DFT results

According to GGA-PBEsol, trigonal C1 Hf2 N4 W3 (P3m1, trigonal) has a volume of 10.7 Å³ per atom.
At the PET-OMat-S (machine-learned potential) level, Mg3HgTe4 (P-43m) (at 4 GPa) shows a volume of 31.9 Å³ per atom.
At the SevenNet-l3i5 (machine-learned potential) level, monoclinic Au5 V1 (P2/m, monoclinic) (biaxial ε∥ = +0.75%, (001) plane) shows a volume of 17.6 Å³ per atom.
According to rVV10, RbTaOI4 (C2) has a volume of 33.6 Å³ per atom.
According to HSE, TiS (P63/mmc) has a volume of 14.4 Å³ per atom. As measured, it has a volume of 15.18 Å³/atom (diffraction).
At the DFT-LDA level, rhombohedral Ga5 Mg1 (R32, rhombohedral) shows a volume of 17.8 Å³ per atom.
According to SCAN, tetragonal Al1 N2 Sc1 (P4/mmm, tetragonal) (biaxial ε∥ = -2.4%, (001) plane) has a volume of 9.7 Å³ per atom.
According to r²SCAN, orthorhombic Hg2 In1 Rb1 Se4 (I222, orthorhombic) has a volume of 32.7 Å³ per atom.
According to HSE, tetragonal Ag2 Mg1 Se4 Sn1 (P-42m, tetragonal) has a volume of 27.6 Å³ per atom.
According to r²SCAN, tetragonal Hf1 O4 Pt1 (I41md, tetragonal) has a volume of 11.8 Å³ per atom.
At the r²SCAN level, tetragonal Hg5 S1 Se4 (I-4m2, tetragonal) shows a volume of 28.8 Å³ per atom.
At the HSE level, PbSi4C4Sn (P3m1) shows a volume of 14.5 Å³ per atom.
At the N12 level, cubic Ba2 Cr1 O6 Sb1 (Fm-3m, cubic) shows a volume of 12.8 Å³ per atom.
At the r²SCAN level, hexagonal O1 Zn1 (P63mc, hexagonal) shows a volume of 11.8 Å³ per atom.
At the HSE level, tetragonal La1 N1 Rh2 Si2 (I4/mmm, tetragonal) shows a volume of 15.7 Å³ per atom.
At the r²SCAN level, orthorhombic Bi1 Co1 S1 (Pmn21, orthorhombic) (biaxial ε∥ = +1.5%, (010) plane) shows a volume of 18.6 Å³ per atom.
At the r2SCAN+SOC level, hexagonal C2 Ti1 W1 (P-6, hexagonal) shows a volume of 11.2 Å³ per atom.
At the SevenNet-l3i5+D3(BJ) (machine-learned potential) level, monoclinic F1 O3 Se1 Tl1 (P21/m, monoclinic) shows a volume of 16.6 Å³ per atom.
At the r2SCAN+rVV10 level, trigonal Hf3 S4 Te2 (P-3m1, trigonal) shows a volume of 25.0 Å³ per atom.
At the Stillinger-Weber (force field) level, monoclinic Cd1 Hg4 Se3 Te2 (Cm, monoclinic) shows a volume of 30.3 Å³ per atom.
According to r2SCAN+SOC, monoclinic Cd1 Ge4 Mg1 (P2/m, monoclinic) has a volume of 21.7 Å³ per atom.
According to r²SCAN, orthorhombic O2 Pb1 Ti1 Zr1 (Cmcm, orthorhombic) (remark: doubtful) has a volume of 15.9 Å³ per atom.
According to MACE-MPA-0 (machine-learned potential), tetragonal Ni3 W1 (I4/mmm, tetragonal) (at a pressure of 5 GPa) has a volume of 11.8 Å³ per atom.
According to GGA-PBEsol, cubic Al1 La3 O1 (Pm-3m, cubic) has a volume of 24.6 Å³ per atom.